Computed values

When InBi in P4/nmm (+1.5% biaxial strain in the (100) plane) is calculated with MACE-MPA-0 (machine-learned potential), the energy relative to the unstrained cell is 1.183 meV/atom and the mean in-plane stress, positive in tension is 0.398 GPa. When NbCo6Cu5 in Cmmm, No. 65 is calculated with SevenNet-l3i5 (machine-learned potential), the energy of formation is 0.06 eV per atom. We ran HSE on Sr2Ca2Bi2Se in I4/mmm, No. 139 and found that its onset of strong absorption (10 per μm) is 1.607 eV, its reflectance at 589 nm is 36.99 %, its refractive index at 589 nm is 3.762, its extinction coefficient at 589 nm is 1.098, its refractive index at 193 nm is 0.921 and its extinction coefficient at 193 nm is 1.418. When La3LuSc2O9 in P3m1 is calculated with GGA-PBEsol, the mean electron mass is 1.84 electron masses. When Mo2Co in I4/mcm, No. 140 is calculated with EAM (force field), the shear modulus (Hill average) is 126.9 GPa, the Young's modulus (Hill average) is 326.1 GPa, the elastic constant C11 is 415.5 GPa, the elastic constant C12 is 192.5 GPa, the elastic constant C13 is 169.6 GPa and the elastic constant C33 is 380.1 GPa. When NiPtIn3 in P2/m, No. 10 is calculated with mBEEF, the density of states within about 0.2 eV of the Fermi level is 0.263 states/eV per atom. When MoSiGe in P3212, No. 153 is calculated with r²SCAN, the volume is 14.2 Å³ per atom. When VTiTaGe3 in Imm2, No. 44 is calculated with optB88-vdW, the volume is 17.4 Å³ per atom. When Hf3Si2O10 in R-3m, No. 166 is calculated with GGA-PBEsol, the hole mass (harmonic mean over directions) is 1.207 m_e. We ran GGA-PBEsol on Al4BP5 in I-4m2, No. 119 and found that its transverse speed of sound in a polycrystal is 4.604 km/s and its elastic Debye temperature is 576.4 K. When Y2InGaAl3N7 in Cm is calculated with GGA-PBEsol, the volume is 13.1 Å³ per atom. When W6PtRh in P4/mmm, No. 123 is calculated with r2SCAN+rVV10, the density of states within about 0.2 eV of the Fermi level is 0.845 states/eV per atom. When CrRhTe in Cmcm (at 4 GPa) is calculated with r2SCAN+D3(BJ), the bulk modulus is 89 GPa. When LuB2C2 in P4/mbm (+4.5% shear strain between [110] and [001]) is calculated with r²SCAN, the density of states within about 0.2 eV of the Fermi level is 0.159 states/eV per atom, the energy relative to the unstrained cell is 5.153 meV/atom and the shear stress is 3.890 GPa. When Sr2InBi5 in I4/mmm, No. 139 is calculated with HSE, the energy of formation is -0.46 eV per atom. When Nb2MoSe6 in C2/m, No. 12 is calculated with r2SCAN+SOC (remark: doubtful: it includes the strain energy of another functional's geometry), the energy of formation is -0.84 eV per atom. We ran r²SCAN on ScAl6BP8 in P3m1 and found that its energy of formation is -0.62 eV per atom. We ran GGA-PBEsol on Au2AsBi in I-42d, No. 122 (at the lattice parameters of Tl2AsBi) and found that its density of states within about 0.2 eV of the Fermi level is 0.830 states/eV per atom. We ran GGA-PBEsol on TaNbInSi in P-3m1, No. 164 and found that its bulk modulus is 132 GPa. We ran GLLB-SC on SnSeO in P31, No. 144 and found that its mean electron mass is 0.32 electron masses. We ran MS-B86bl on RbKHgSb in P63mc, No. 186 and found that its density of states within about 0.2 eV of the Fermi level is 0.501 states/eV per atom and its energy relative to the P-6m2 structure is -0.69 meV/atom. When C10Br8N2 in P21/c, No. 14 (1 GPa) is calculated with LDA, the mean electron mass is 1.50 electron masses. We ran vdW-DF3-opt2 on Ga2AlB2N5 in R3m, No. 160 (6 GPa) and found that its mean electron mass is 0.43 electron masses. When MnGaB in Cmmm, No. 65 is calculated with r2SCAN+rVV10, the volume is 10.7 Å³ per atom. When Ca2GeO4 (Pnma) is measured, the volume is 14.46 Å³/atom (295 K, diffraction). When Ca2GeO4 in Ama2 is calculated with GGA-PBEsol, the volume is 13.2 Å³ per atom. We ran rMS-RPBEl on V4CrCo3 in P4/mmm, No. 123 and found that its density of states within about 0.2 eV of the Fermi level is 0.692 states/eV per atom, its spin polarisation near the Fermi level is 63.04 % and its largest spin moment on one atom is 1.348 μB. As measured, ZnS (R3m) has a volume of 19.85 Å³/atom (15-layer polytype, diffraction). We ran Stillinger-Weber (force field) on 15R-zinc sulfide and found that its volume is 19.7 Å³ per atom. When V2PdAu in P4/mmm, No. 123 is calculated with GGA-PBEsol, the bulk modulus is 215 GPa. When barium chromate in I41/a, No. 88 (2.5 GPa) is calculated with LDA, the hole mass (harmonic mean over directions) is 2.335 m_e. When tetradymite Bi2STe2 is calculated with rev-vdW-DF2, the energy of formation is -0.33 eV per atom. We ran HSE on Pb4SnSe2Te3 in R3m, No. 160 (1 GPa) and found that its change in volume is -2.046 %. We ran BLYP on LiTaRhTl in F-43m, No. 216 and found that its volume is 17.1 Å³ per atom.